With DFT-r2SCAN, we obtain for Na4BaO3 (#148) an average volume per atom of 15.9 Å³/atom.
Calculations on YBiO4 (P4/nbm) with r2SCAN+rVV10 yield an average volume per atom of 13.0 Å³/atom.
Calculations on SrLuInO4 (#62) with r2SCAN+rVV10 yield an average volume per atom of 13.4 Å³/atom.
Calculations on Ba2Be4Al2O9 (#190) with DFT-r2SCAN yield an average volume per atom of 11.0 Å³/atom.
With DFT-PBEsol, we obtain for Cs2ZnO2 (#72) an average volume per atom of 21.9 Å³/atom.
With DFT-PBEsol, we obtain for GaAlO3 (#33) an average volume per atom of 9.7 Å³/atom.
With DFT-r2SCAN, we obtain for W2CS2 (#194) an average volume per atom of 15.3 Å³/atom.
Calculations on bismuth telluride iodide (#156) with r2SCAN+D4 yield an average volume per atom of 39.0 Å³/atom.
Calculations on Cs2KH3 (#123) with r2SCAN+rVV10 yield an average volume per atom of 24.2 Å³/atom.
With DFT-r2SCAN, we obtain for RaBaPtTe (F-43m) an average volume per atom of 34.6 Å³/atom.
Calculations on indium antimonate (#14) with optB86b-vdW yield an average volume per atom of 12.5 Å³/atom.
In experiments on Li3VO4 (Pmn21), the volume is 10.65 Å³/atom (diffraction). Calculations on Li3VO4 (Pmn21) with DFT-r2SCAN yield an average volume per atom of 10.5 Å³/atom.
Experiment gives HfSiS (P4/nmm) a volume of 16.52 Å³/atom (diffraction). Calculations on HfSiS (#129) with DFT-r2SCAN yield an average volume per atom of 16.6 Å³/atom.
When BaSi2B2O8 (Pnma) is measured, the volume is 11.57 Å³/atom (diffraction). Calculations on maleevite (BaSi2B2O8) with DFT-r2SCAN yield an average volume per atom of 11.7 Å³/atom.
With DFT-r2SCAN, we obtain for Pt4SiP7 (#146) an average volume per atom of 15.8 Å³/atom.
Calculations on TlBiO2(NO3)2 (#24) with r2SCAN+rVV10 yield an average volume per atom of 11.8 Å³/atom.
Calculations on CrIr (#51) with DFT-PBE yield an average volume per atom of 13.1 Å³/atom.
Calculations on Ba2YAlPo5 (Cmc21) with DFT-r2SCAN yield an average volume per atom of 38.9 Å³/atom.
Calculations on AcPd2Si2 (#139) with DFT-r2SCAN yield an average volume per atom of 19.3 Å³/atom.
Calculations on ZrCuAl3 (#123) with DFT-r2SCAN yield an average volume per atom of 16.3 Å³/atom.
Experimentally, LaGaO3 (R-3c) has a volume of 11.91 Å³/atom (diffraction). Calculations on rhombohedral LaGaO3 (R-3c) (no spin) with DFT-r2SCAN yield an average volume per atom of 11.8 Å³/atom.
With r2SCAN+rVV10, we obtain for LiPd2CuH2 (#65) an average volume per atom of 9.8 Å³/atom.
Measurements on MgInBr3 (Pnma) find a volume of 28.69 Å³/atom (diffraction). Calculations on MgInBr3 (#62) with DFT-HSE06 yield an average volume per atom of 30.5 Å³/atom.
Experiment gives YbSe (Fm-3m) a volume of 22.67 Å³/atom (diffraction). With r2SCAN+rVV10, we obtain for rock-salt ytterbium monoselenide (#225) an average volume per atom of 24.2 Å³/atom.
Calculations on VMo4B2As (I4/mcm) with r2SCAN+rVV10 yield an average volume per atom of 12.4 Å³/atom.
With DFT-r2SCAN, we obtain for PdAg5Cd (#44) an average volume per atom of 17.2 Å³/atom.
With r2SCAN+rVV10, we obtain for CsHf3Pd5 (Amm2) an average volume per atom of 24.8 Å³/atom.
Calculations on Y5In3 (#193) (spin-unpolarized) with DFT-r2SCAN yield an average volume per atom of 29.4 Å³/atom.
Calculations on ScSiCl (#129) with r2SCAN+rVV10 yield an average volume per atom of 18.4 Å³/atom.
Calculations on CsCu3Au6 (Cmmm) with DFT-PBE yield an average volume per atom of 23.8 Å³/atom.
Calculations on TbScNi2Sb2 (#115) with DFT-r2SCAN yield an average volume per atom of 20.0 Å³/atom.
Measurements on La2O2Te (I4/mmm) find a volume of 22.26 Å³/atom (diffraction). Calculations on lanthanum oxytelluride (#139) with DFT-r2SCAN yield an average volume per atom of 22.5 Å³/atom.